Simulation summary

compound; symmetry; system; experimental value; method; remark; result
RhPd; R-3m; (0001) biaxial strain, ε = +1.5%; -; PET-MAD-S 1.6 (machine-learned potential); -; atomic volume 14.6 Å³/atom
SnGe4Si; C2; -; -; PET-OMAD-S (machine-learned potential); -; Debye temperature (elastic) 284.6 K
GeSn9; R3m; -; -; GFN1-xTB (tight binding); -; wavenumber of the lowest-lying optical phonon at the Brillouin zone centre (negative if imaginary) 22.91 cm-1
ScGaN2; P3m1; [11-20]–[0001] shear strain: +5.4%; -; PBE; -; orientationally averaged effective hole mass (harmonic average) 0.991 mₑ
VMoSe2Te2; P-6m2; -; -; LDA; -; E_f -0.44 eV atom⁻¹
Ag3CuS2; Ibam; -; -; PBE+D3(BJ); doubtful: it includes the strain energy of another functional's geometry; E_f -0.03 eV atom⁻¹
NbMoN2; P-3m1; -; -; PET-OMat-S (machine-learned potential); -; elastic tensor component C44 243.2 GPa
Pd3Au3Sn2; Pmm2; -; -; SCAN; doubtful: it includes the strain energy of another functional's geometry; E_f -0.26 eV atom⁻¹
Nb2WVS8; P3m1; -; -; PBE+D3(BJ); -; E_f -1.07 eV atom⁻¹
Co2Au3In3; P3m1; +3% strain along [0001], no Poisson relaxation; -; LDA; -; theoretical band gap E_g 0.00 eV
rutile TaO2; P42/mnm; -; density 10 g/cm³ (tetragonal, 298 K), a = 4.709, c = 3.065 Å (tetragonal); PBEsol; -; "density ρ 10.11 g/cm^3; nearest-neighbor distance averaged over all atoms 2.008 Å; unit-cell edge length a 4.952 Å; c-axis length 2.853 Å; mean distance d_avg of the 6 nearest atoms from the Ta site 2.046 Å"
trigonal Te; P3121; (0001) biaxial strain, ε = +2%; unstrained Te (P3121): electron mass 0.08 m_e (density-of-states); r²SCAN; -; m_e* 0.13 mₑ
HfZrO4; C2/m; -; -; r²SCAN; -; theoretical direct gap E_g,dir 4.953 eV
CdGeSe2; I4/mcm; -; -; rev-vdW-DF2; -; "density ρ 6.237 g/cm^3; nearest-neighbor distance averaged over all atoms 2.782 Å; unit-cell edge length a 7.275 Å; c-axis length 6.901 Å; mean distance d_avg of the 2 nearest atoms from the Se site 2.661 Å"
Cr4Sn2O9F2; C2/m; -; -; PBE+U; -; net spin moment 0.47 Bohr magnetons per atom
SnSe; Cmcm; uniaxial strain ε = -1% along [100]; unstrained SnSe (orthorhombic layered, Pnma): smallest direct gap 1.06 eV (single crystal, 300 K, spectroscopic ellipsometry); HSE06@PBE; -; theoretical direct gap E_g,dir 0.778 eV
TiPtNi2Si8; Cmmm; -; -; r²SCAN; -; average DOS within approximately ±0.4 eV of the Fermi level 0.382 states/eV per atom
rhombohedral K2Sn2O3; R-3m; -; -; PBE; -; wavenumber of the lowest-lying optical phonon at the Brillouin zone centre (negative if imaginary) -66.57 cm-1
GdAgAl3; I4mm; -; -; MACE-MPA-0 (machine-learned potential); -; atomic volume 20.1 Å³/atom
GaAlNAs; Pmm2; -; -; PBE; -; largest N–ligand distance in the first coordination shell 2.116 Å
VNbO4; I-4m2; +0.5% biaxial strain in the (001) plane; -; PBE; -; "average DOS within approximately ±0.2 eV of the Fermi level 0.578 states/eV per atom; spin polarisation near the Fermi level 90.33 %; maximum spin magnetic moment on a single atom 1.638 Bohr magnetons"
TlAlPAs; P3m1; -; -; PBEsol; -; B_0 63 GPa
NaCl-type MgTe; -; starting from the P3221 structure; -; PBE+D3; -; "Hill-averaged shear modulus G_H 34.06 GPa; E_Hill 83.37 GPa; total energy with respect to the NaCl-type structure 2.00 meV/atom"
AuSi4; Ccce; -; -; PBEsol; without LO-TO splitting; top zone-centre optical mode 364 cm-1